1. InGa3N4 (R3m), +2.25% shear strain between [1-100] and [11-20]: PBEsol0 calculated smallest direct gap 2.438 eV, energy relative to the unstrained cell 2.094 meV/atom, shear stress 2.471 GPa [lab value: InGa3N4 (alloy, P63mc): band gap = 2.55 eV (film, 105 nm, 295 K, optical transmission)]
2. LiCdPTe4 (I-4): MGGAC calculated smallest direct gap 1.888 eV
3. monoclinic aluminium niobate: revPBE0 calculated smallest direct gap 6.143 eV
4. Sr6SiGeO2 (Imm2), external pressure of 2 GPa: revPBE0 calculated smallest direct gap 1.231 eV
5. Ba2SH2 (P-3m1): DFT-HSE06 calculated smallest direct gap 3.432 eV
6. ordered Mg0.25Zn0.75O (P3m1), uniaxially strained by +1.5% along [0001]: DFT-HSE06 calculated smallest direct gap 2.880 eV [lab value: Mg0.25Zn0.75O (alloy, wurtzite, P63mc): band gap = 3.8 eV (film, 300 K, optical absorption)]
7. GaAl2Sb3 (Pmn21): DFT-HSE06 calculated smallest direct gap 1.649 eV
8. ordered Ga0.4Sc0.6N (R3m), at the lattice parameters of Ga2Al3N5: DFT-HSE06 calculated smallest direct gap 4.164 eV
9. NaC2O2 (C2/m): DFT-HSE06 calculated smallest direct gap 3.839 eV
10. t-lanthanum niobate, under biaxial strain of +1.6% in the (001) plane: DFT-r2SCAN calculated smallest direct gap 4.672 eV [lab value: LaNbO4 (C2/c): optical gap = 4.35 eV (from a fit that allows for excitons, at an unstated temperature, by diffuse reflectance, on a powder)]
11. CO2 (carbon dioxide) (P42/mnm), external pressure of 2 GPa: DFT (LDA) calculated smallest direct gap 7.321 eV
12. BePb4SSe4 (R3m): r²SCAN+SOC calculated smallest direct gap 1.420 eV
13. Mg3ZnSeTe3 (Cm), under biaxial strain of -0.75% in the (100) plane: DSH calculated smallest direct gap 3.120 eV
14. ZnPbO3 (R32): HISS calculated smallest direct gap 1.913 eV
15. MgHfN2 (R-3m): SCAN0 calculated smallest direct gap 4.559 eV
16. ordered In0.75Al0.25N (P-43m), under biaxial strain of +2% in the (001) plane: PBE0 calculated smallest direct gap 2.057 eV
17. Sr2SSe (P4/mmm), -2.25% biaxial strain in the (110) plane, other dimensions held: DFT-HSE06 calculated smallest direct gap 3.139 eV
18. Al3BP3As (Pmm2): DFT (LDA) calculated smallest direct gap 0.700 eV
19. GaAl2As3 (I-4m2), under biaxial strain of -2.4% in the (110) plane: DFT (LDA) calculated smallest direct gap 1.179 eV
20. Mg2CdZn3Te6 (P3m1), (0001) plane strained biaxially by +2.4%, remaining dimensions unchanged: DFT-HSE06 calculated smallest direct gap 1.906 eV
21. WMo3Te8 (Imm2), +3% biaxial strain in the (010) plane, other dimensions held: SOGGA calculated smallest direct gap 0.753 eV
22. Na2CaHfTe4 (P2/m): MN15-L calculated smallest direct gap 0.518 eV
23. ordered GaP0.8As0.2 (R3m): LAK calculated smallest direct gap 2.095 eV [lab value: GaP0.8As0.2 (alloy, F-43m): smallest direct gap = 2.44 eV (polycrystal, 1e+17 carriers per cm³, 300 K, electroreflectance)]
24. In2AlN3 (P-3m1), (0001) plane strained biaxially by +2.4%, remaining dimensions unchanged: HSEsol calculated smallest direct gap 1.907 eV